DFT results

ZnMn4S8 in F-43m | PBEsol | net magnetic moment 0.00 μB/atom
BaMnCuP2 in Cmme, No. 67 | r2SCAN | net magnetic moment 0.00 μB/atom
CoNi in P63/mmc, No. 194 | PBE | net magnetic moment 1.17 μB/atom; vs experiment: CoNi (alloy, Fm-3m): saturation moment per atom 1.235 μB (magnetic induction)
CsRbS in P-62m, No. 189 | r2SCAN+rVV10 | net magnetic moment 0.00 μB/atom
CrHfF6 in I4/mmm, No. 139 | r2SCAN+U+rVV10 | net magnetic moment 0.00 μB/atom
InTeF7 in P-1, No. 2 | r2SCAN+rVV10 | net magnetic moment 0.00 μB/atom
Zr2Co3Be in R-3m, No. 166 | r2SCAN | net magnetic moment 0.51 μB/atom
As4TeSeS3 in P21, No. 4 | r2SCAN+D4 | net magnetic moment 0.00 μB/atom
Tl4Ti3F13 in C2, No. 5 | r2SCAN+U | net magnetic moment 0.15 μB/atom
TlCuHfTe3 in Cmmm, No. 65 | r2SCAN+rVV10 | net magnetic moment 0.00 μB/atom
ScNi2Ge in P63/mmc | r2SCAN | net magnetic moment 0.00 μB/atom
ordered MgGe0.5Si0.5As2 in I-4, No. 82 | HSEsol | net magnetic moment 0.00 μB/atom
Ba3EuTe4 in Pm-3m, No. 221 | PBE | net magnetic moment 0.00 μB/atom
NaBH4 in R-3m | PBE | net magnetic moment 0.00 μB/atom
Ba2OTe in P4/nmm, No. 129 | HSEsol | net magnetic moment 0.00 μB/atom
LiCa2Zn in Amm2, No. 38 | r2SCAN | net magnetic moment 0.00 μB/atom